Simulation summary

Task: estimate the PBE0@PBE result for LiBaGaF₆ (P312).
Answer: computed min. direct gap 9.182 eV

Task: estimate the DFT (r2SCAN) result for Cs2InSbBr6 (Fm-3m) (-3% biaxial strain in the (111) plane).
Answer: strain energy per atom 4.367 meV atom⁻¹ and average in-plane stress (σ_xx + σ_yy)/2 (tensile > 0) -0.585 GPa

Task: estimate the DFT (PBEsol) result for ZnAl₂ (I4/mmm) (at 4 GPa).
Answer: cell volume per atom 15 Å^3/atom

Task: estimate the DFT (PBE) result for La2NiSi6 (Amm2).
Answer: density of states within about 0.2 eV of the Fermi energy 0.356 states/eV per atom

Task: estimate the DFT (PBEsol) result for a sheet of VFeCl6 (on the lattice of VFeBr6).
Answer: mean nearest-neighbour distance 2.347 Å, distance between the outermost atomic planes 2.650 Å and ⟨d⟩ from the Cl site to its 2 NNs 2.374 Å

Q: What does mBJ give for LaLuTa₂O₈ (P2) (on the lattice of YLuTa2O8)?
A: The hole conductivity effective mass (directional harmonic mean) is 2.721 m_e.

Q: What does MACE-MPA-0 (machine-learned potential) give for Ga₃PAs₂ (I4̄m2)?
A: The C44 is 49.73 GPa, the ν_H is 0.272, the empirically estimated Vickers hardness is 5.802 GPa, the isotropic aggregate V_P is 5.075 km s⁻¹, the speed of sound (shear waves, polycrystal) is 2.841 km s⁻¹ and the Θ_D (elastic) is 332.6 K.

Experimentally, unstrained Mg (P63/mmc) has a volume of 23.79 Å³/atom (diffraction).
Task: estimate the MEAM (force field) result for hcp elemental magnesium (P6₃/mmc) (-1.5% biaxial strain in the (10-10) plane).
Answer: cell volume per atom 23 Å^3/atom

Q: What does r²SCAN+rVV10 give for WMo3Se3Te5 (P3m1)?
A: The computed bandgap is 0.5 eV.

Task: estimate the DFT (PBE) result for Al₃As₂Sb (P3m1) (remark: doubtful).
Answer: ε(0) 13

Q: What does HSE06+D3(BJ) give for Cd₂HfSnO₆ (R3) (on the lattice of Zn2HfSnO6)?
A: The computed min. direct gap is 3.980 eV.

Q: What does DFT (PBEsol) give for NbAs (I41md)?
A: The lowest zone-center optical phonon frequency (negative if imaginary) is 149.8 cm^-1.

Experimentally, unstrained InAs (F-43m) has a highest zone-centre phonon of 214.8 cm⁻¹.
Task: estimate the PET-OMAD-S+D3(BJ) (machine-learned potential) result for ZB indium monoarsenide (-1.6% biaxial strain in the (001) plane) (remark: without LO-TO splitting).
Answer: highest phonon wavenumber at q = 0 (without LO–TO splitting) 225 cm^-1

Q: What does GW (G0W0@PBEsol) give for cubic potassium metaniobate?
A: The computed min. direct gap is 3.293 eV.

Task: estimate the rev-vdW-DF2 result for SeMoO6 (Amm2).
Answer: cell volume per atom 13 Å^3/atom

Task: estimate the GW (G0W0@PBE) result for ScInGaN₃ (P3m1) (+1.5% uniaxial strain along [1-100]).
Answer: computed bandgap 1.2 eV